Calculated properties

HSE03 run on HfMn2Co2Zn (No. 115), 2:2 superlattice (remark: doubtful) finished: volume per atom = 15.2 Å^3/atom
HSE06 hybrid DFT run on Rb2SrCaAs2 (No. 115) finished: volume per atom = 37.6 Å^3/atom
DFT (PBEsol) run on Ba2Ga6SiGe (Aem2), 2 + 2 superlattice finished: volume per atom = 22.0 Å^3/atom
DFT (PBEsol) run on LaYTa2O8 (No. 3), 1:1 superlattice finished: volume per atom = 12.8 Å^3/atom
DFT (PBEsol) run on rock-salt CdS finished: volume per atom = 19.7 Å^3/atom; vs experiment: CdS (F-43m): volume 24.81 Å³/atom (diffraction)
BEEF-vdW run on NbIrCo2 (No. 40) (remark: doubtful) finished: volume per atom = 13.3 Å^3/atom
BEEF-vdW run on NiRuAl3 (No. 67), 2:2 superlattice finished: volume per atom = 13.4 Å^3/atom
SevenNet-l3i5 (machine-learned potential) run on PtAlIn (No. 123), 2:2 superlattice finished: volume per atom = 19.9 Å^3/atom